First-principles data

## Co1 Pt1 [#8]
r2SCAN + spin-orbit coupling results
MAE per unit volume: 6.12 MJ/m³
E_MCA: 1.0 meV per magnetic atom
anisotropy field B_a: 15 T
hardness parameter κ: 2.63
theoretical maximum energy product: 222 kJ/m³
spin magnetization μ₀M: 1.06 T
lab value: Co1 Pt1 (L1_0): magnetic anisotropy constant 4.9 MJ/m³ (298 K, uniaxial constant Ku); Co1 Pt1 (L1_0, P4/mmm): saturation magnetisation 1.01 T (298 K)

## Ag2 Ce1 S6 Sc2 [#12]
r²SCAN results
d_NN(Ag–S): 2.53 Å
d_NN(Sc–S): 2.59 Å
d_NN(Ce–S): 2.71 Å

## H8 N2 O13 P4 Sn1 [#2]
r2SCAN+rVV10 shifted to the HSE06 gap results
n (λ = 589 nm, E at 30° to b): 1.58
589 nm refractive index along an indicatrix axis inclined at 29° to a: 1.58
589 nm refractive index for polarization 31° off the c-axis: 1.59

## ICl3 (iodine(III) chloride) [#2]
r2SCAN+rVV10 results
volume: 29.5 Å³ per atom
lab value: volume 29.24 Å³/atom (123 K, diffraction)

## ordered YGa1.5Al0.5 [#8]
r²SCAN results
DOS at the Fermi level: 0.50 per eV per atom

## Al6 Ga12 Mg1 [#148]
r²SCAN results
formation energy: 0.08 eV/atom

## Au2 Cu1 Sr8 [#12]
r²SCAN results
copper electric field gradient (V_zz): -1.57 ×10²¹ V/m²
EFG asymmetry (Cu): 0.65
magnitude of C_Q(Cu): 8.37 MHz
highest ν_NQR(Cu): 4.47 MHz

## CoTe2 [P63mc]
r2SCAN+rVV10 results
unscreened Drude plasma frequency ħω_p: 3.94 eV
lowest principal unscreened plasma frequency: 2.24 eV
lowest plasmon excitation energy: 18.69 eV
solar absorptance of an opaque sample: 47 %
visible light transmittance of a 10 nm film: 28 %
hyperbolic spectral bandwidth Δ(ħω): 0.00 eV

## Cu1 N1 Ti2 Zr1 [#123]
r²SCAN results
average Bader volume of Zr: 14.7 Å³
average Bader volume of Ti: 12.0 Å³
average Bader volume of Cu: 22.8 Å³
average Bader volume of N: 11.7 Å³

## Y5Ir4In [P4/mmm]
r²SCAN results
n(Y 4d) per atom summed over filled states: 2.1
centroid of the occupied Y 4d PDOS (E_F = 0): -2.79 eV
n(Ir 5d) per atom summed over filled states: 8.1
centroid of the occupied Ir 5d PDOS (E_F = 0): -2.66 eV
n(In 5s) per atom summed over filled states: 1.2
centroid of the occupied In 5s PDOS (E_F = 0): -5.49 eV

## Nd1 O2 Pm1 S1 [#156]
HSE results
remark: 4f levels left out
calculated E_g (direct): 4.48 eV

## Cs2 Hf1 Pm2 Te6 [#12]
r2SCAN+rVV10 results
remark: 4f levels left out
energy above the convex hull: 28 meV atom⁻¹
density ρ: 5.50 g cm⁻³
formation energy with SOC: -1.451 eV/atom

## Cs2 I4 In1 Tl1 [#10]
r2SCAN+rVV10 shifted to the HSE06 gap results
photon energy at which the direct absorption coefficient reaches 1 μm⁻¹: 3.58 eV
calculated absorption onset relative to the band gap: 0.42 eV
photon energy at which the direct absorption coefficient reaches 10 μm⁻¹: 4.18 eV
589 nm absorption coefficient due to k-conserving transitions: 0.00 per μm
limiting efficiency of a 0.5-micrometre-thick solar cell based on the direct absorption spectrum: 1.2 %

## Au3 Pd1 Sn6 [#156]
r²SCAN results
D(E_F) with spin-orbit interaction: 0.37 per eV per atom

## Ba3 O12 Sn4 Sr1 [#47]
r²SCAN results
hole effective mass along [100]: 1.8 m0
hole effective mass along [010]: 2.3 m0
c-axis hole mass m_h,c: 2.5 m0

## U2SnN2 [I4/mmm]
r²SCAN results
net magnetization: 0.36 T
spin polarization ratio at the Fermi level: 78 %

## YRuCuSi2 [I-4m2]
r²SCAN results
DOS at the Fermi level: 0.44 per eV per atom

## Ca1 O20 Ti11 [#2]
r2SCAN+U results
C45: 0.0 GPa
C46: 3.8 GPa
C56: 5.0 GPa

## Ba2FeTaO6 (barium iron tantalate) [#225]
GW (G0W0 from r2SCAN) results
calculated E_g (direct): 3.45 eV
calculated E_g (with SOC): 3.38 eV
quasiparticle residue at the top of the valence band: 0.75
quasiparticle weight at the conduction band minimum: 0.66

## Ca2 N1 Sn1 [#63]
r²SCAN results
interband imaginary permittivity ε″ at 0.5 eV: 0.74
interband imaginary permittivity ε″ at 0.75 eV: 1.6
interband imaginary permittivity ε″ at 1 eV: 3.3
interband imaginary permittivity ε″ at 1.25 eV: 5.5
interband imaginary permittivity ε″ at 1.5 eV: 8.0
interband imaginary permittivity ε″ at 2 eV: 8.6

## SmOCl (samarium oxide chloride) [#129]
r2SCAN shifted to the HSE06 gap results
ordinary refractive index at 589 nm: 2.03
refractive index n in the crystallographic c direction at λ = 589 nm: 1.99

## Hf3Ta3N [Fd-3m]
r²SCAN results
σ_abs/V for a small spherical nanoparticle in water at λ = 400–700 nm: 13 μm²/μm³
σ_abs/V for a small spherical nanoparticle in water at λ = 700–1350 nm: 5.1 μm²/μm³

## BaMgAlSn2 [I-4m2]
r²SCAN results
d_NN(Al–Sn): 2.87 Å
d_NN(Mg–Sn): 2.87 Å
d_NN(Ba–Sn): 3.67 Å

## V8Rh [I4/mmm]
r²SCAN results
average Bader volume of V: 12.5 Å³
average Bader volume of Rh: 19.2 Å³